Calculated properties

[M05-2X] CdP2 in Pna21, +2.4% biaxial strain in the (001) plane: computed band gap = 3.97 eV [experimental value: unstrained CdP2 (P43212): band gap 2.02 eV (single crystal, 293 K)]
[AM05] monoclinic CdO6Pb2Zn3 in #5: conduction-band effective mass = 0.93 m₀